Computed values

Within PBE+D3(BJ), cubic InP (1 1 0) in F-43m (t_film = 8.3 Å) is found to have an electron affinity of 3.70 eV. When it is measured, the electron affinity is 4.4 eV ((110) face, derived from the photoelectric threshold). Within r²SCAN, rutile GeO2 (0 0 1) in P4_2/mnm (t_film = 5.8 Å) is found to have an electron affinity of 5.52 eV. Within r²SCAN, Al2Ga2InSb5 (11-20) in R3m (t_film = 8.9 Å) is found to have an electron affinity of 3.92 eV. Al2PAs (11-20) in P3m1 (t_film = 9.9 Å) was studied in PBE, where its electron affinity equals 3.89 eV. Within PBE+D3(BJ), SnO2 (0001) in P3_221 (t_film = 10.4 Å) is found to have an electron affinity of 5.52 eV. In the lab, SnO2 (P42/mnm) shows an electron affinity of 4.45 eV. A (110) thin film of InAs (thickness: approx. 11 Å) was studied in LDA, where its electron affinity equals 4.51 eV. A sheet of rhombohedral GeSe in R3m (2 layers) was studied in vdW-DF-C09 (remark: doubtful), where its electron affinity equals 4.50 eV. As measured, GeSe (Pnma) has an electron affinity of 4.27 eV (ionisation energy less the band gap). Within SCAN, a 2D form of BN in P-6m2 (1L) is found to have an electron affinity of 0.84 eV. Experimentally, BN (cubic, F-43m) has an electron affinity of -0.3 eV. A 2D form of MoWSe4 in C2/m (1L) was studied in r²SCAN+D3(BJ), where its electron affinity equals 3.83 eV. A 2D form of Ga2TeSe in P-3m1 (2-layer stack) was studied in HSE06, where its electron affinity equals 3.96 eV. A (0001) thin film of Ge3N4 (thickness ~8 Å, As replacing the outermost N atoms) was studied in PBEsol, where its electron affinity equals 4.67 eV. Within PBE, beta-Si3N4 (0001) (t_film = 4.4 Å) is found to have an electron affinity of 4.55 eV. Experiment gives Si3N4 (amorphous) an electron affinity of 2.1 eV.